DFT results

- Cr₅Te₈ (P3̄m1, no. 164): HSE06 max. atomic spin moment m_s 3.555 Bohr magnetons
- K2MoCl6 (Fm-3m): HSEsol max. atomic spin moment m_s 1.766 Bohr magnetons
- SrNi₂Mn₂O₈ (R3̄, no. 148): r²SCAN max. atomic spin moment m_s 1.630 Bohr magnetons
- CaFeF₄ (I4/mcm, no. 140): GGA-PBEsol max. atomic spin moment m_s 3.643 Bohr magnetons
- ilmenite-type MnNiO₃, under uniaxial strain of +3% in the [11̄00] direction: PW91 (remark: not the ground state) max. atomic spin moment m_s 2.921 Bohr magnetons [expt.: unstrained MnNiO3 (R-3): ordered moment 2.2 μB (for Mn, neutron diffraction)]
- La₄MnOS₆ (P6₃mc, no. 186): PBE+U (remark: not the ground state) max. atomic spin moment m_s 4.493 Bohr magnetons
- rutile manganese(II) fluoride (P4₂/mnm, no. 136), under biaxial strain of +3.6% in the (001) plane: HSE03 (remark: not the ground state) max. atomic spin moment m_s 4.654 Bohr magnetons [expt.: unstrained MnF2 (rutile, P42/mnm): ordered moment 5 μB (for Mn)]
- CaMnTe₂ (C2/m, no. 12), under uniaxial strain of -0.75% in the [010] direction: revPBE max. atomic spin moment m_s 4.542 Bohr magnetons
- nickel tantalate (NiTa₂O₆) (P4₂/mnm, no. 136): GGA-PBEsol max. atomic spin moment m_s 1.533 Bohr magnetons [expt.: ordered moment 1.93 μB (for Ni, at 2 K, by neutron diffraction, on a powder)]
- RbKCrO₃ (Cmce, no. 64): r²SCAN max. atomic spin moment m_s 1.750 Bohr magnetons
- Cs₃CoBr₅ (I4/mcm, no. 140), FM state: GGA-PBEsol max. atomic spin moment m_s 2.408 Bohr magnetons
- Na₅NiF₈ (C2/m, no. 12): PBE+U max. atomic spin moment m_s 2.330 Bohr magnetons
- Sr₃Fe₄Pb₄ (Immm, no. 71): GGA-PBE max. atomic spin moment m_s 2.770 Bohr magnetons
- manganese sulfide (MnS) (Cmc2₁, no. 36), under uniaxial strain of +1% in the [001] direction: vdW-DF-cx max. atomic spin moment m_s 4.081 Bohr magnetons [expt.: unstrained MnS (α, Fm-3m): ordered moment 5 μB (for Mn, 4.2 K)]
- MnBi2Te4 (R-3m), +3% biaxial strain in the (0001) plane, other dimensions held: rev-vdW-DF2 max. atomic spin moment m_s 4.210 Bohr magnetons, E_strain 14.51 meV/atom, average in-plane stress (tensile positive) 2.350 GPa [expt.: unstrained MnBi2Te4 (R-3m): ordered moment 4.04 μB (for Mn, 10 K, neutron powder diffraction)]
- MnFe₂Al (I4/mmm, no. 139): r²SCAN max. atomic spin moment m_s 3.353 Bohr magnetons
- Na₂VO₃ (Pnma, no. 62): r²SCAN max. atomic spin moment m_s 1.020 Bohr magnetons
- BaSrMn₂O₆ (P6̄m2, no. 187): r²SCAN (remark: not the ground state) max. atomic spin moment m_s 2.806 Bohr magnetons
- CsMnAuF₆ (Imma, no. 74): r²SCAN max. atomic spin moment m_s 3.420 Bohr magnetons
- Sc₂Ni₂N₃Cl₃ (P6̄m2, no. 187): LDA max. atomic spin moment m_s 1.161 Bohr magnetons
- Rb₃KMn₂F₁₂ (P4̄m2, no. 115): PBE+U max. atomic spin moment m_s 2.970 Bohr magnetons
- K5MnF9 (Pmc21): PBE+U max. atomic spin moment m_s 2.990 Bohr magnetons
- MgCoF₅ (C2/c, no. 15): r²SCAN max. atomic spin moment m_s 3.240 Bohr magnetons
- cubic RbNiF3 (Pm-3m): r²SCAN max. atomic spin moment m_s 1.714 Bohr magnetons
- Ta₄FeTe₄Se₄ (F4̄3m, no. 216): LDA (remark: not the ground state) max. atomic spin moment m_s 3.255 Bohr magnetons
- Na4CuPdF8 (P-1), +2.4% biaxial strain in the (001) plane, other dimensions held: r²SCAN max. atomic spin moment m_s 0.761 Bohr magnetons, E_strain 4.860 meV/atom, average in-plane stress (tensile positive) 2.408 GPa
- HCrO₂ (Cmcm, no. 63): r²SCAN+rVV10 max. atomic spin moment m_s 2.902 Bohr magnetons
- KNi4Pb2 (I4/mcm): GGA-PBE max. atomic spin moment m_s 0.000 Bohr magnetons
- perovskite gadolinium scandate: WC max. atomic spin moment m_s 6.906 Bohr magnetons
- cubic potassium manganese fluoride: LDA (remark: not the ground state) max. atomic spin moment m_s 4.140 Bohr magnetons [expt.: ordered moment 5.1 μB (perovskite, for Mn, neutron diffraction)]
- potassium tetrafluorocuprate(II) (K₂CuF₄) (P2₁/c, no. 14): r²SCAN max. atomic spin moment m_s 0.744 Bohr magnetons
- Cd₂Fe₂O₅ (Cc, no. 9): r²SCAN max. atomic spin moment m_s 4.050 Bohr magnetons